Computed values

According to TPSS, WMoN2 (Cc) (+1.5% biaxial strain in the (010) plane) has a DOS within ~0.4 eV of E_F of 0.359 states/eV per atom. According to PBE, Nb3CN2 (Pmmn) (-3% biaxial strain in the (001) plane) has a DOS within ~0.4 eV of E_F of 0.444 states/eV per atom, an elastic strain energy of 34.80 meV per atom and an average in-plane stress (tensile positive) of -17.32 GPa. At the PBEsol level, NbSn3S7Se (P3m1) shows a DOS within ~0.4 eV of E_F of 0.226 states/eV per atom. At the LDA level, spinel copper thiochromite (at 1.5 GPa) shows a DOS within ~0.4 eV of E_F of 0.502 states/eV per atom, a spin polarization P close to the Fermi level of 70.23 % and a largest single-site spin moment (m_max) of 2.551 μB. According to r2SCAN, Hf2WMo3N6 (P3m1) (-1.5% biaxial strain in the (0001) plane) has a DOS within ~0.4 eV of E_F of 0.329 states/eV per atom, an elastic strain energy of 9.196 meV per atom and an average in-plane stress (tensile positive) of -9.562 GPa. According to LAK, MnN (I-4m2) has a DOS within ~0.4 eV of E_F of 0.615 states/eV per atom and a largest single-site spin moment (m_max) of 2.868 μB. Measurements on MnN (theta-MnN, tetragonally distorted NaCl type, I4/mmm) find an ordered moment of 3.3 μB (for Mn, 300 K, neutron powder diffraction). According to PBEsol, TaNb5C6 (P-6) (-2% biaxial strain in the (0001) plane) (remark: doubtful: the cells may differ in a second way, such as a distortion that only some of them made, so their differences needn't come from the stated change) has a DOS within ~0.4 eV of E_F of 0.522 states/eV per atom, an elastic strain energy of 10.42 meV per atom and an average in-plane stress (tensile positive) of -7.047 GPa. According to vdW-DF2, Au4In7Sb (Amm2) (+1.5% uniaxial strain along [010]) (remark: doubtful) has a DOS within ~0.4 eV of E_F of 0.328 states/eV per atom.